Crystal; Symmetry; System; expt.; Theory; Atomic volume [A^3/atom]
NiTe; Cmcm; -; NiTe (P63/mmc): volume = 18.15 Å³/atom (diffraction); HSE; 19.1
Cu2GeTe3; P31m; -; -; GGA-PBEsol; 26.3
Li2HgSnTeSe3; Cm; -; -; PET-OMat-S (machine-learned potential); 28.6
Pd2In3; P-3m1; -2% uniaxial strain along [11-20]; -; r²SCAN; 19.8
Ge3S5Se; Cm; +3% biaxial strain in the (001) plane; -; r2SCAN+rVV10; 21.2
Sr3VBiO8; R3m; -; -; SevenNet-0 (machine-learned potential); 16.3
cadmium(II) selenide; P63/mmc; -; CdSe (P63mc): volume = 28.05 Å³/atom (diffraction); LDA; 21.8
Li5AgCu4; Cmmm; -; -; r²SCAN; 13.7
layered lithium niobite; -; -; volume = 9.66 Å³/atom (diffraction); r²SCAN; 9.5
Cs2LuAgBr6; Fm-3m; -; -; GGA-PBEsol; 33.4
L12 Ni3Pd; -; -; -; PET-OMat-S (machine-learned potential); 12.0
K2PdS2; Cmc21; -; -; GGA-PBEsol; 24.3